DFT results

* Ta4MoS10 (Cmcm): r2SCAN+rVV10 volume 19.2 Å³/atom
* Cu1 Hf1 Si2 (P4/nmm, #129): r2SCAN+rVV10 volume 14.9 Å³/atom
* Cu1 Ge3 Ni12 (P4/mmm, #123): r²SCAN volume 11.0 Å³/atom
* Zr3TiC4 (R-3m): r²SCAN volume 12.4 Å³/atom
* N4 Sc4 Zr1 (R-3m, #166): r²SCAN volume 13.1 Å³/atom
* orthorhombic NiGe, without spin polarization: r2SCAN+rVV10 volume 13.2 Å³/atom; vs expt.: NiGe (Pnma): volume = 13.40 Å³/atom (diffraction)
* CdZnTe2 (P-4m2): r2SCAN+rVV10 volume 31.2 Å³/atom
* Pb1 Sc1 Ti2 (Cmcm, #63): r²SCAN volume 21.0 Å³/atom
* Gd1 La1 O2 (R-3m, #166): HSE06 volume 15.9 Å³/atom
* O9 Ra3 Se2 (P63/mmc, #194): r²SCAN volume 15.1 Å³/atom
* Bi3 Ca6 O2 (I4/mmm, #139): r2SCAN+rVV10 volume 25.7 Å³/atom
* TiSCl (Pmmn): r2SCAN+rVV10 volume 20.1 Å³/atom
* ScZr3 (Pm-3m): r²SCAN volume 23.4 Å³/atom
* Fe1 O6 Si2 Zn1 (C2/c, #15): r2SCAN+U+rVV10 volume 11.2 Å³/atom
* Gd1 Ni7 O12 (Im-3, #204): r2SCAN+U volume 9.3 Å³/atom
* Br2 O5 Sc2 Sr3 (I4/mmm, #139): r²SCAN volume 17.9 Å³/atom